DFT results

crystal & symmetry & case & method & remark & result & lab value \\
\hline
AlCsS$_2$ & R$\bar{3}$m & - & PBEsol & - & ΔE$_f$ -1.14 eV atom⁻¹ & - \\
Hf4ZnGaN2 & P-6m2 & - & PBEsol & - & average volume per atom 15.2 Å^3/atom & - \\
C4H3F2N & Pbca & at 1 GPa & rVV10 & - & average volume per atom 9.5 Å^3/atom & C4H3F2N (Pbca) at ambient pressure: volume = 10.40 Å³/atom (120 K, diffraction) \\
ordered AuAlSe$_{0.5}$S$_{1.5}$ & C2 & - & PET-MAD-S 1.6 (machine-learned potential) & - & incompressibility 43 GPa & - \\
BiMn$_2$Pd$_{12}$Sb & I4/mmm & ↑↓↑↓ spin stacking of (101) planes & MS0 & doubtful: it includes the strain energy of another functional's geometry & energy difference ΔE with respect to the ferromagnetically initialised state 45.72 meV per Mn atom & - \\
AuPtSb$_2$ & P$\bar{3}$m1 & with the lattice vectors of PtAuBi$_2$ & rMS-RPBEl & - & D(E) averaged from about 0.2 eV below to about 0.2 eV above E$_F$ 0.481 states/eV per atom; avg. Fermi velocity v$_F$ 6.127 10⁵ m/s & - \\
Ge$_2$LaNi$_2$Ti & P$\bar{3}$m1 & - & r²SCAN & - & a 4.109 Å; c-axis length 7.106 Å; ρ 7.184 g/cc; average nearest-neighbor distance 2.563 Å; minimum first-shell coordination distance d$_{min}$ of Ge 2.401 Å; maximum distance from Ge to its first-shell neighbors 2.786 Å & - \\
Al$_3$Au$_2$HfPtZr$_2$ & Amm2 & biaxially strained by -4.5% in the (001) plane & PBEsol & - & average volume per atom 17.1 Å^3/atom & - \\
As$_7$BIn$_6$ & R3m & - & MACE-MPA-0 (machine-learned potential) & - & shear modulus (VRH average) 19.09 GPa; isotropic Young's modulus in the Voigt–Reuss–Hill (VRH) scheme 51.37 GPa; elastic constant C$_{11}$ 85.65 GPa; elastic constant C$_{12}$ 45.26 GPa; elastic constant C$_{13}$ 33.71 GPa; elastic constant C$_{33}$ 101.3 GPa & - \\
BaO$_6$PtRu & P$\bar{3}$1c & - & r²SCAN & - & ρ 6.460 g/cc; average nearest-neighbor distance 2.024 Å; a 5.278 Å; c-axis length 11.28 Å & - \\
Nb$_7$Si & I4/mmm & - & LAK & - & calculated band gap E$_g$ 0.00 eV & - \\
LaYAsSb & R3m & - & MACE-MPA-0 (machine-learned potential) & - & ΔE$_f$ -1.37 eV atom⁻¹ & - \\
Co$_{12}$W & Im$\bar{3}$ & - & PBEsol+SOC & - & D(E) averaged from about 0.4 eV below to about 0.4 eV above E$_F$ 1.284 states/eV per atom; maximum local spin moment 1.407 μ_B; maximum absolute local orbital moment 0.070 μ_B & - \\
F$_6$FeNi & R$\bar{3}$ & - & r²SCAN & doubtful: the cells may be in different spin or electronic states, so their differences needn't come from the stated change & net spin moment 0.75 μB/atom & - \\
KLaCl4 & P4/mmm & on the lattice of KLaBr4 & PBEsol & - & incompressibility 13 GPa & - \\
ordered In$_{0.6}$Al$_{0.4}$As$_{0.4}$Sb$_{0.6}$ & Cm & biaxially strained by +1% in the (001) plane & PET-OMAD-S (machine-learned potential) & - & average volume per atom 29.9 Å^3/atom & - \\
Ta2FeSi2 & P4/mbm & at 4 GPa & mBEEF & - & average volume per atom 13.5 Å^3/atom & - \\
Ag$_3$Au$_2$ & Immm & sheared by +3.6% between the [010] and [100] axes & EAM (force field) & - & energy relative to the unstrained structure 3.401 meV/atom; shear stress τ 1.805 GPa & - \\
CoGaNbRu & F$\bar{4}$3m & - & r²SCAN & - & average volume per atom 14.0 Å^3/atom & - \\
BeRbSb & P6$_3$/mmc & - & PBEsol & - & hole effective mass (harmonic mean over directions) 0.272 m0; shear modulus (VRH average) 23.43 GPa; isotropic Young's modulus in the Voigt–Reuss–Hill (VRH) scheme 56.64 GPa; elastic constant C$_{11}$ 90.76 GPa; elastic constant C$_{12}$ 23.56 GPa & - \\
BaIrGe & P4/nmm & - & r²SCAN & - & D(E) averaged from about 0.2 eV below to about 0.2 eV above E$_F$ 0.632 states/eV per atom & - \\
In2AlPAs2 & P-3m1 & - & HSE06 & - & D(E) averaged from about 0.2 eV below to about 0.2 eV above E$_F$ 0.348 states/eV per atom & - \\
SbNiF6 & R-3 & at 3 GPa & r²SCAN & - & (V − V$_0$)/V$_0$ -10.05 % & - \\
Br$_6$Cs$_2$HgPd & I4/mmm & uniaxially strained by -3% along [100], zero transverse strain & r²SCAN & - & energy relative to the unstrained structure 3.058 meV/atom; longitudinal stress in uniaxial tension (+) or compression (−) -0.900 GPa & - \\
C$_2$GaHgMn$_4$ & P$\bar{6}$m2 & ↑↓↑↓ spin stacking of (11$\bar{2}$0) planes & AM05 & - & D(E) averaged from about 0.4 eV below to about 0.4 eV above E$_F$ 0.828 states/eV per atom; maximum local spin moment 1.871 μ_B & - \\
AsCa$_2$I & P3m1 & sheared by +1.12% between the [0001] and [1$\bar{1}$00] axes & GW (G0W0 from PBE) & - & calculated minimum direct energy gap 2.967 eV & - \\
VPd3 & P63/mmc & - & r²SCAN & without LO-TO splitting & maximum zone-center phonon frequency (no LO-TO splitting) 240 cm-1 & - \\
ordered Ge$_{0.5}$Si$_{0.5}$O$_2$ & Fdd2 & - & vdW-DF-cx & doubtful & hole effective mass (harmonic mean over directions) 3.089 m0 & - \\
Ag$_3$K$_2$LiO$_8$V$_2$ & P$\bar{4}$ & biaxially strained by -1% in the (001) plane & r²SCAN & - & a 5.585 Å; c-axis length 7.514 Å; ρ 4.524 g/cc; average nearest-neighbor distance 1.978 Å; minimum first-shell coordination distance d$_{min}$ of Ag 2.261 Å; maximum distance from Ag to its first-shell neighbors 2.326 Å & - \\
Mg$_6$Se$_5$Te & C2/m & - & HSE06 & - & calculated minimum direct energy gap 1.769 eV; hole effective mass (harmonic mean over directions) 0.374 m0 & - \\
NiNb2O6 & P-421m & - & PBEsol & - & calculated band gap E$_g$ 1.03 eV & NiNb2O6 (columbite-type orthorhombic, Pbcn): band gap = 2.2 eV \\
Ba2ZrNbO6 & P4/mmm & - & r²SCAN & - & ρ 6.431 g/cc; average nearest-neighbor distance 2.227 Å; a 5.873 Å; c-axis length 4.153 Å; average nearest-neighbor distance at the 6-coordinate Zr site 2.105 Å & - \\